Compound & Symmetry & Case & expt. & Method & V/N [A^3/atom] \\
\hline
β-HgS & - & - & volume = 25.05 Å³/atom (diffraction) & GGA-PBEsol & 25.5 \\
ZnAg & Fd$\bar{3}$m, #227 & - & ZnAg (Pm-3m): volume = 15.72 Å³/atom (diffraction) & LDA & 14.8 \\
Ni4GeSi3 & R3 & - & - & GGA-PBEsol & 11.5 \\
α-BeSO$_{4}$ & - & (001) in-plane biaxial strain of -2% & unstrained BeSO4 (I-4): volume = 11.59 Å³/atom (diffraction) & LDA & 10.9 \\
MoB & P$\bar{6}$m2, #187 & - & MoB (I41/amd): volume = 10.23 Å³/atom (diffraction) & GGA-PBEsol & 11.2 \\
NiRuSi$_{4}$ & P4/mmm, #123 & - & - & GGA-PBEsol & 13.9 \\
fcc Cu & - & P = 1.5 GPa & Cu (Fm-3m) at ambient pressure: volume = 11.79 Å³/atom (293 K, diffraction) & GGA-PBE & 12.0 \\
ScInN$_{2}$ & R3m, #160 & - & - & GGA-PBEsol & 14.7 \\